We ran HSE06 hybrid DFT on monoclinic RbSr<sub>3</sub>Cu<sub>11</sub>CoO<sub>16</sub> (C2/m) and found that its net magnetization is 0.22 Bohr magnetons per atom.
When Y6Ge4SiTe (Cmcm) is calculated with r2SCAN meta-GGA, the mean specific surface energy of the Wulff polyhedron is 0.40 J m⁻², the dominant facet family's share of the equilibrium crystal shape (ECS) area is 70 %, the flatness of the Wulff polyhedron is 4.55, the elongation of the equilibrium crystal habit is 1.14, the sphericity of the Wulff shape is 0.62 and the formation energy at a particle size of 5 nm is -0.941 eV atom⁻¹.
When orthorhombic Cs<sub>2</sub>HfSe<sub>3</sub> (cesium hafnium selenide) (Cmcm) is calculated with r2SCAN+rVV10, the volume per atom is 36.4 Å³/atom.
When orthorhombic Ni<sub>8</sub>Zn<sub>3</sub>GeSi<sub>12</sub> (Imm2) is calculated with r2SCAN meta-GGA, the volume per atom is 13.3 Å³/atom.
When Ti5C4O2 (C2/m) is calculated with r2SCAN meta-GGA, the theoretical density is 4.50 g/cm³, the E<sub>hull</sub> (compound itself excluded from the hull) is 153 meV/atom, the crystal binding energy relative to isolated atoms is 6.91 eV atom⁻¹ and the density of states at the Fermi level is 0.08 per eV per atom.
We ran r2SCAN+rVV10 on BeB12H12 (C2/c) and found that its self-trapping energy E<sub>ST</sub> of a hole is 0.32 eV and its hole polaron level above the VBM is 1.04 eV.
We ran HSE06 hybrid DFT on anti-Ruddlesden-Popper Sr4Sb2O (I4/mmm) and found that its theoretical minimum direct band gap is 1.71 eV and its theoretical E<sub>gap</sub> with SO coupling is 1.37 eV.
We ran DFT (PBEsol) on eta-MgZn<sub>2</sub> (P6<sub>3</sub>/mmc) and found that its shear modulus is 37 GPa and its tensile modulus is 95 GPa. In experiments on it, the shear modulus is 32.6 GPa (single crystal, Hill average of measured single-crystal elastic constants) and the Young's modulus is 68.65 GPa (hexagonal Laves, polycrystal).
We ran the study of a defect (r2SCAN+rVV10, against HSE06's band edges) on a H interstitial defect (H<sub>i</sub>) in 2H-tungsten sulfide selenide and found that its formation energy of the defect with the Fermi level at mid-gap, under growth conditions that favour it is 1.97 eV.
We ran r2SCAN+rVV10 on tetragonal ZrGeTe (P4/nmm) and found that its ΔE<sub>f</sub> is -0.91 eV atom⁻¹.
We ran r2SCAN meta-GGA on the (103) surface of tetragonal Ta<sub>2</sub>Ru<sub>2</sub>SnTe (tantalum ruthenium tin telluride) (I-42d) and found that its surface energy γ is 2.08 J m⁻².
When MoO3 (Cc) is calculated with r2SCAN meta-GGA, the ΔE<sub>f</sub> is -2.05 eV atom⁻¹. In experiments on MoO3 (orthorhombic MoO3 type, Pnma), the formation enthalpy is -1.955 eV/atom (298 K).
When a neutral missing Pt atom (v<sub>Pt</sub>) in hexagonal Ba<sub>3</sub>Pt<sub>7</sub>Ag<sub>8</sub> intermetallic (P-62m) (Pt-rich conditions) is calculated with r2SCAN meta-GGA, the ΔE<sub>f</sub> is 0.79 eV.
When Ti5Ge4N3 (R-3m) is calculated with r2SCAN meta-GGA, the theoretical density is 6.02 g/cm³, the E<sub>hull</sub> (compound itself excluded from the hull) is 98 meV/atom, the crystal binding energy relative to isolated atoms is 5.55 eV atom⁻¹ and the density of states at the Fermi level is 0.46 per eV per atom.
When CaYHf8C3N7 (R3m) is calculated with r2SCAN meta-GGA, the net magnetization is 0.00 Bohr magnetons per atom.
When a H interstitial defect (H<sub>i</sub>) in tetragonal LiZn<sub>2</sub>InTe<sub>4</sub> (lithium zinc indium telluride) (I-42m) is calculated with the study of a defect (r2SCAN+rVV10, against HSE06's band edges), the formation energy of the defect with the Fermi level at mid-gap, under growth conditions that favour it is 2.13 eV.
When orthorhombic GeAsSe (Pnna) is calculated with r2SCAN+rVV10, the volume per atom is 25.7 Å³/atom. Experiment gives GeAsSe (Pnna) a volume of 24.94 Å³/atom (diffraction).
When monoclinic RbKBiNbO<sub>6</sub> (Pc) is calculated with r2SCAN meta-GGA, the compression modulus is 105 GPa.
We ran r2SCAN meta-GGA on the (001) surface of Ta2WS6 (C2/m) and found that its surface energy γ is 0.05 J m⁻².
We ran r2SCAN meta-GGA on the (100) surface of orthorhombic Mg<sub>6</sub>Rh<sub>5</sub>Au intermetallic (Cmmm) and found that its workfunction is 4.25 eV.
When hexagonal ZnSi<sub>2</sub>CN<sub>2</sub> (P6<sub>3</sub>mc) is calculated with r2SCAN meta-GGA, the ε<sub>∞</sub> (r2SCAN) is 5.34.
We ran DFT (PBEsol) on the (0001) surface of trigonal Ti<sub>4</sub>Pt<sub>2</sub>B<sub>9</sub> (titanium platinum boride) (P3m1) and found that its surface energy γ is 2.07 J m⁻².
We ran RPBE on the (221) surface of orthorhombic Co<sub>5</sub>Ni<sub>3</sub> intermetallic (Cmmm) and found that its C adsorption energy (RPBE) is 2.23 eV.
When the (114) surface of tetragonal Au<sub>7</sub>Hg intermetallic (I4/mmm) (slab: large) is calculated with r2SCAN meta-GGA, the ΔE_H* (r2SCAN) is 0.12 eV, the ΔE_O* (r2SCAN) is 1.99 eV and the hydrogen adsorption energy minus oxygen adsorption energy with the r2SCAN meta-GGA functional is -1.87 eV.
When triclinic Be<sub>8</sub>Ge<sub>8</sub>BiP<sub>15</sub> (P1) is calculated with r2SCAN meta-GGA, the theoretical density is 3.82 g/cm³, the E<sub>hull</sub> (compound itself excluded from the hull) is 40 meV/atom and the crystal binding energy relative to isolated atoms is 3.86 eV atom⁻¹.
When hexagonal diindium selenide (P6<sub>3</sub>/mmc) is calculated with r2SCAN meta-GGA, the net magnetization is 0.00 Bohr magnetons per atom.
We ran r2SCAN meta-GGA on cubic Pd<sub>5</sub>Sn<sub>8</sub> intermetallic (Pm-3m) and found that its theoretical density is 8.79 g/cm³, its crystal binding energy relative to isolated atoms is 3.88 eV atom⁻¹ and its density of states at the Fermi level is 0.392 per eV per atom.
We ran DFT (PBEsol) on a neutral missing O atom (v<sub>O</sub>) in pyrochlore yttrium digermanate (O-rich conditions) and found that its ΔE<sub>f</sub> is 4.99 eV.
We ran HSE06 hybrid DFT on Ta2Co2GaSb (P-4m2) and found that its theoretical electronic band gap is 0.98 eV.
When CaY4Sb4Te (I4/mmm) is calculated with DFT (PBEsol), the shear modulus is 35 GPa and the tensile modulus is 88 GPa.
When monoclinic Ga<sub>2</sub>Ge<sub>2</sub>O<sub>7</sub> (P2<sub>1</sub>/c) is calculated with r2SCAN meta-GGA, the shear modulus is 78 GPa and the tensile modulus is 199 GPa.
We ran r2SCAN meta-GGA on K2Zn3H8 (P21/c) and found that its volume per atom is 15.2 Å³/atom.